Calculated properties

compound  space group  case  expt.  functional  remark  calculated band-gap energy [eV]
Y4Ru3Pd  P4/mmm  -  -  DFT (PBEsol)  -  0.00
ZnCdI4  P2221  on the lattice of ZnCdAt4  -  DD-RSH-CAM  -  4.69
CSe  Pnma, no. 62  at a pressure of 1.5 GPa  -  HSE06+D3  -  3.33
AlLaAgIn  F-43m  on the lattice of MgLaAgIn  -  DFT-LDA  -  0.00
Pt₃Se₄Te₂  P3m1, no. 156  -  -  rVV10  -  0.00
Ca₂CuPt₃  R3̄m, no. 166  -  -  r2SCAN meta-GGA  -  0.00
barium hexafluorotitanate  R3̄m, no. 166  +2.4% strain applied along the [112̄0] axis  -  B3PW91  -  6.86
Cs2K3NaH4Br2  Amm2  -  -  HSE06 hybrid DFT  -  3.41
S₅TeTi₃  Cm, no. 8  -  -  r2SCAN+D3(BJ)  -  0.19
cubic double perovskite Ba₂O₆ScTa  -  -  band gap 4.66 eV (powder, diffuse reflectance)  BEEF-vdW  -  3.14
osmium tetraphosphide  C222₁, no. 20  in the FeP₄ lattice  unstrained OsP4 (r, CdP4 type, P21/c): band gap 0.4 eV (powder, 300 to 500 K, thermal gap, twice the resistivity activation energy, resistivity vs temperature)  DD-RSH-CAM  -  1.02
BaF₅La  C2/c, no. 15  -  -  evGW@r2SCAN  -  12.18
ordered Mg₀.₅Cd₀.₅PbSb₂  I4̄, no. 82  -  -  r2SCAN meta-GGA  -  0.00
ordered Cd₀.₇₅Hg₀.₂₅Te  P3m1, no. 156  -  Cd0.75Hg0.25Te (alloy, F-43m): optical gap 1.03 eV (film, electrodeposited, annealed at 300 C, optical absorption)  rev-vdW-DF2  doubtful: the gap is so narrow that the bands may be crossed or inverted  0.11
La3NiAl5  P-62m  -  -  HSE06 hybrid DFT  -  0.00
ordered GeS₁.₅Se₀.₅  P1, no. 1  -  -  DSH  -  3.59
InGaAlPTe3  Cm  -  -  DFT (PBEsol)  -  0.20
Ba3SiSe4O  R3m  -  -  HSE06 hybrid DFT  -  3.58
La₂Rh₃Zn  R3̄m, no. 166  -  -  r2SCAN meta-GGA  -  0.00
AgCsF₆Pb  P312, no. 149  -  -  CAM-B3LYP  -  6.21
Au₂Si₂Y  I4/mmm, no. 139  -  -  HSE06 hybrid DFT  -  0.00
LaAlTa2O8  Imm2  -  -  vdW-DF-cx  -  3.03
NiAs-type magnesium telluride  -  +1.5% biaxial strain parallel to (0001), zero out-of-plane strain  unstrained MgTe (phase not stated): band gap 3.49 eV  TPSSh  -  1.50
BrCl₃PdTl₂  Amm2, no. 38  +1.6% strain applied along the [001] axis  -  HSE06 hybrid DFT  -  1.97
Al₂Au₂MgSr  P3̄m1, no. 164  -  -  optPBE-vdW  -  0.00
AlZr  P3̄m1, no. 164  -  AlZr (Cmcm): band gap 0 eV (metallic, no gap)  HSE06 hybrid DFT  -  0.00
AgAuGaY  Imm2, no. 44  -  -  vdW-DF-C09  -  0.00
YCd2SbO6  R3  -  -  GW (G0W0@HSE06)  -  4.11
La2HfZrO7  Cm  -  -  HSE06 hybrid DFT  -  5.63
palladium dioxide  Pa3̄, no. 205  -  -  SCAN+rVV10  -  0.00
BiInS₃  R3̄, no. 148  -  BiInS3 (Pnma): band gap 1.3 eV (film, 500 nm, optical absorption)  DD-r2SCANH  -  2.00
Ni₃Sc₅  P4/mmm, no. 123  -  -  DFT (PBEsol)  -  0.00